First-principles data

According to r2SCAN, monoclinic ordered NiSn$_{0.25}$Ge$_{0.5}$Si$_{0.25}$ (Pm) has a bulk modulus of 137 GPa.

At the r2SCAN level, hexagonal Al$_3$AuNi$_2$Zr$_3$ (P$\bar{6}$2m) shows a bulk modulus of 144 GPa.

According to r2SCAN, monoclinic O$_{11}$Sc$_2$Te$_4$ (C2/c) has a bulk modulus of 65 GPa.

At the r2SCAN+rVV10 level, monoclinic CsLuS$_4$Sn (C2/m) shows a bulk modulus of 27 GPa.

According to r2SCAN, tetragonal O$_6$OsRe (P4/mmm) has a bulk modulus of 259 GPa.

At the r2SCAN+rVV10 level, goethite (FeHO$_2$) (Pnma) shows a bulk modulus of 124 GPa. In the lab, it shows a bulk modulus of 112.3 GPa (powder, energy-dispersive XRD in a multi-anvil press to 7.5 GPa).

According to r2SCAN+rVV10, tetragonal GeHgTe$_4$Tl$_2$ (I$\bar{4}$2m) has a bulk modulus of 28 GPa.

At the r2SCAN level, α-BLi$_3$N$_2$ shows a bulk modulus of 75 GPa.

According to r2SCAN, hexagonal NbS (P$\bar{6}$m2) has a bulk modulus of 189 GPa.

According to PBE, tetragonal Ge$_2$Ni$_2$Pr (P4/nmm) has a bulk modulus of 115 GPa.

According to r2SCAN+U, kanonaite (AlMnO$_5$Si) has a bulk modulus of 135 GPa.

According to r2SCAN, rhombohedral Ca$_5$Mn$_3$O$_{24}$Tc$_8$ (R3) has a bulk modulus of 189 GPa.

According to PBE, tetragonal Nb$_7$Sb (P4/mmm) has a bulk modulus of 164 GPa.

According to r2SCAN, monoclinic B$_3$LuO$_6$ (P2$_1$) has a bulk modulus of 155 GPa.

According to r2SCAN+rVV10, orthorhombic Bi$_2$PdRb$_2$ (Cmcm) has a bulk modulus of 18 GPa.

At the r2SCAN+rVV10 level, monoclinic ordered K$_{0.5}$Na$_{0.5}$AuO$_2$ (P2/m) shows a bulk modulus of 68 GPa.

At the r2SCAN+rVV10 level, monoclinic GeLi$_2$N$_2$ (P2$_1$/c) shows a bulk modulus of 92 GPa.

According to r2SCAN, WC-type BRu has a bulk modulus of 326 GPa. As measured, it has a bulk modulus of 261 GPa (powder).

At the r2SCAN level, tetragonal Ge$_3$V$_5$ (I4/mcm) (spin-unpolarized) shows a bulk modulus of 190 GPa.

According to r2SCAN, SrAl2H2 (P-3m1) has a bulk modulus of 45 GPa.

According to r2SCAN+rVV10, AgPbBr3 (R-3) has a bulk modulus of 34 GPa.

At the r2SCAN+rVV10 level, LiAgB2O4 (P21) shows a bulk modulus of 59 GPa.

At the r2SCAN+rVV10 level, rhombohedral MgO$_6$PbTi$_2$ (R$\bar{3}$) shows a bulk modulus of 61 GPa.

According to r2SCAN, orthorhombic CoGeZn (Fddd) has a bulk modulus of 128 GPa.